DFT results

Calculations on C54 titanium disilicide with DFT-PBEsol yield an average DOS within approximately ±0.4 eV of the Fermi level of 0.360 states/eV per atom, an arithmetic mean of the Voigt and Reuss shear moduli of 120.3 GPa, a VRH Young's modulus of 286.1 GPa, a ν (Hill average) of 0.189, a v_L (polycrystal) of 8.668 km/s and a shear sound speed (polycrystalline) of 5.367 km/s. When TiSi2 (Fddd) is measured, the shear modulus is 116.9 GPa (single crystal, Hill average of Nakamura's measured elastic constants), the Young's modulus is 270 GPa (orthorhombic), the Poisson's ratio is 0.24, the longitudinal speed of sound is 8.629 km/s (single crystal, Hill average of Nakamura's measured single-crystal elastic constants) and the transverse speed of sound is 5.34 km/s (at room temperature, from the elastic constants, on a single crystal). With rSCAN, we obtain for AgSb (space group Pmma) an average DOS within approximately ±0.4 eV of the Fermi level of 0.348 states/eV per atom. Calculations on CoNiInSb (space group Pmn21) with WC yield an average DOS within approximately ±0.4 eV of the Fermi level of 0.707 states/eV per atom. Calculations on Ba2AgAuIn (space group Pmmm) (SL with (m, n) = (1, 1)) with DFT-PBEsol yield an average DOS within approximately ±0.4 eV of the Fermi level of 0.611 states/eV per atom. Calculations on Ni4In3Sn3 (space group P2/c) (SL with (m, n) = (2, 2)) with WC yield an average DOS within approximately ±0.4 eV of the Fermi level of 0.417 states/eV per atom. With DFT (LDA), we obtain for Nb2NiRu (space group Pmma) (SL with (m, n) = (2, 2)) an average DOS within approximately ±0.4 eV of the Fermi level of 0.983 states/eV per atom. With WC, we obtain for simple hexagonal tin an average DOS within approximately ±0.4 eV of the Fermi level of 0.495 states/eV per atom. Calculations on VZnGa2 (space group I-4m2) with DFT-HSE06 yield an average DOS within approximately ±0.4 eV of the Fermi level of 0.337 states/eV per atom. With DFT-r2SCAN, we obtain for SrAg2Al (space group Cmcm) an average DOS within approximately ±0.4 eV of the Fermi level of 0.486 states/eV per atom. With DFT (LDA), we obtain for ordered RhAl0.5Ga0.5 (space group R-3m) (SL with (m, n) = (2, 2)) an average DOS within approximately ±0.4 eV of the Fermi level of 0.421 states/eV per atom. Calculations on ordered Ta0.5Nb0.5B2 (space group P6/mmm) (SL with (m, n) = (1, 1)) with DFT-HSE06 yield an average DOS within approximately ±0.4 eV of the Fermi level of 0.282 states/eV per atom, an arithmetic mean of the Voigt and Reuss shear moduli of 229.0 GPa, a VRH Young's modulus of 553.5 GPa, a c11 of 654.3 GPa, a c13 of 195.0 GPa and a c33 of 503.2 GPa. Calculations on MnCoN2 (space group P-4m2) (SL with (m, n) = (2, 2)) with DFT-r2SCAN yield an average DOS within approximately ±0.4 eV of the Fermi level of 0.687 states/eV per atom. Calculations on Heusler TiFe2Al with DFT-PBEsol yield an average DOS within approximately ±0.4 eV of the Fermi level of 0.944 states/eV per atom, a spin polarization P close to the Fermi level of -49.85 % and a highest spin moment of any atom of 0.572 Bohr magnetons. Calculations on NbW5 (space group C2/m) with DFT-r2SCAN yield an average DOS within approximately ±0.4 eV of the Fermi level of 0.377 states/eV per atom. With DFT-PBEsol, we obtain for FePtAuCu (space group I-4m2) an average DOS within approximately ±0.4 eV of the Fermi level of 0.804 states/eV per atom, a spin polarization P close to the Fermi level of -69.83 % and a highest spin moment of any atom of 3.067 Bohr magnetons. With DFT-PBEsol, we obtain for La2Au8InAg (space group P-4m2) (SL with (m, n) = (1, 1)) an average DOS within approximately ±0.4 eV of the Fermi level of 0.435 states/eV per atom, an arithmetic mean of the Voigt and Reuss shear moduli of 21.80 GPa, a VRH Young's modulus of 61.70 GPa, a ν (Hill average) of 0.415, a v_L (polycrystal) of 3.253 km/s and a shear sound speed (polycrystalline) of 1.238 km/s.